Simulation summary

crystal, space group, case, functional, remark, result, experimental value
β-CdP2, -, -, r²SCAN, "of the electrons alone, at long wavelengths", refractive index 2.97; double refraction 0.0858, "refractive index = 3.422 (single crystal, at 632.8 nm, in the basal plane, 293 K)"
pyrochlore AgO3Sb, -, r²SCAN-relaxed geometry, B3LYP, -, calculated energy band gap 2.37 eV, "band gap = 2.3 eV (powder, spectroscopic ellipsometry)"
chalcopyrite CuGaSe2, "I-42d, tetragonal", -, HSE06, -, static k value 9.9, "static permittivity = 11 (chalcopyrite, 300 K, directional average (2 perpendicular + parallel)/3, IR reflectivity)"
ilmenite NiTiO3, R-3, -, optB88-vdW, -, formation energy from the elements -2.34 eV per atom, "formation enthalpy = -1202 kJ/mol (298 K, Kubaschewski's thermochemical tables)"
α-CsCl, Pm-3m, -, PBE, -, static k value 10.3, static permittivity = 7.2 (table mostly at 300 K)
Cs2Hg3S4, "Ibam, orthorhombic", -, rVV10, -, formation energy from the elements -0.63 eV per atom, -
AlCV2 MAX phase, "P6_3/mmc, hexagonal", -, HSE06, -, rigidity modulus μ of the isotropic aggregate 139 GPa; polycrystalline elastic modulus E 337 GPa; polycrystalline Poisson's ratio ν 0.213; C11 364 GPa; C12 91.7 GPa; C13 126 GPa, "shear modulus = 116 GPa (polycrystal, ultrasonic speeds of sound), Young's modulus = 277 GPa (polycrystal, sound velocity), Poisson's ratio = 0.2 (211 MAX phase)"
MnGa4, Im-3m, -, rev-vdW-DF2, in its own antiferromagnetic order, magnetization M 0.00 μB per atom, -
eulytite (Bi4O12Si3), -, -, PBEsol, -, lattice parameter along the a axis 10.281 angstrom, "a = 10.3 Å (eulytite, neutron diffraction)"
Ba2NiWO6, Fm-3m, -, PBEsol, -, formation energy from the elements -2.39 eV per atom, -
kagome-staircase Ni3O8V2, -, -, HSE06+D3, D3 may have made this false, calculated energy band gap 3.99 eV, "band gap = 2.35 eV (Kagome staircase, commensurate antiferromagnetic state, single crystal, 1.6 K, optical absorption)"
CrF3, "R-3c, rhombohedral", -, PBE+U, -, average volume per atom 12.4 Å3/atom, -
rock-salt EuSe, -, -, optB88-vdW, without LO-TO splitting, highest-frequency Γ mode without LO–TO splitting 140 cm⁻¹, "zone-centre TO phonon = 127.8 cm⁻¹ (cubic, 300 K, IR measurement)"
B1 PbTe, -, -, HSEsol, -, ω_TO(Γ) 27.7 cm⁻¹, zone-centre TO phonon = 32.2 cm⁻¹ (300 K)
AlCaN3Si, "Cc, monoclinic", -, r²SCAN+D3, -, calculated E_g^dir 3.85 eV, "AlCaN3Si (orthorhombic, Cmc21): band gap = 4.91 eV"
CdCs2Se8Sn3, "P2_12_12_1, orthorhombic", -, PBE, -, calculated E_g^dir 1.32 eV, band gap = 2.16 eV (orthorhombic)
Al14Ca12O33, "I-4, tetragonal", r²SCAN-relaxed geometry, G0W0@PBE, -, calculated energy band gap 3.88 eV, "Al14Ca12O33 (I-43d): band gap = 7.0 eV (stoichiometric insulating C12A7, approximate)"
cubic Hf3N4, -, -, vdW-DF2, -, bulk modulus 129 GPa, "bulk modulus = 227 GPa (powder, compression measurements)"
B3Cd4O10Y, "Cm, monoclinic", -, HSE06, -, average volume per atom 11.9 Å3/atom, "volume = 11.94 Å³/atom (293 K, diffraction)"
Cs3Sb2I9, P-3m1, -, r²SCAN, -, lattice parameter along the a axis 8.546 angstrom; c-axis lattice parameter 10.518 angstrom, "a = 8.407, c = 10.399 Å (layered polymorph, 300 K, powder XRD)"
rutile-type F2Ni, -, -, vdW-DF-cx, -, average volume per atom 11.1 Å3/atom, volume = 11.12 Å³/atom (diffraction)
L21 GaMnRu2, -, -, HSE06, -, formation energy from the elements -0.32 eV per atom, -
Be2C, Fm-3m, -, HSE06+D3, -, C33 643 GPa; C44 244 GPa; C66 244 GPa, -
roquesite (CuInS2), -, -, PBE+D3, -, lattice parameter along the a axis 5.505 angstrom; c-axis lattice parameter 11.096 angstrom, "a = 5.528, c = 11.08 Å (chalcopyrite, 298 K)"
dhcp La, -, -, vdW-DF2, -, μ_spin(La) 0.00 μ_B, -
Br2Ti, "P-3m1, trigonal", -, r²SCAN+rVV10, -, E_coh 3.99 eV per atom, -
siderite (FeCO3), R-3c, -, r²SCANh, -, calculated energy band gap 2.66 eV, -
wurtzite BeO, -, r²SCAN-relaxed geometry, HISS, -, calculated E_g^dir 10.85 eV, band gap = 10.6 eV (wurtzite)
Bi4GeTe7, P-3m1, -, HSE06, -, calculated energy band gap 1.21 eV, "band gap = 0.21 eV (powder, temperature dependence of resistivity in the intrinsic region)"
B2 MgY, -, -, rVV10, -, formation energy from the elements -0.11 eV per atom, "formation enthalpy = -25.3 kJ/mol, or -0.131 eV per atom (by calorimetry)"
Fe2SiO4, Pnma, -, HSE06, -, rigidity modulus μ of the isotropic aggregate 44.7 GPa; polycrystalline elastic modulus E 121 GPa; polycrystalline Poisson's ratio ν 0.352; C11 171 GPa; C12 95.5 GPa; C13 91.6 GPa, "shear modulus = 51 GPa (fayalite, 298 K, polycrystalline average), Young's modulus = 141 GPa (296 K, from the bulk modulus and Poisson's ratio measured by Chung), Poisson's ratio = 0.336 (olivine, single crystal, 298 K, Hill average of single-crystal constants, resonance)"
sillenite Bi12O20Ti, -, -, RPBE, -, lattice parameter along the a axis 10.530 angstrom, a = 10.175 Å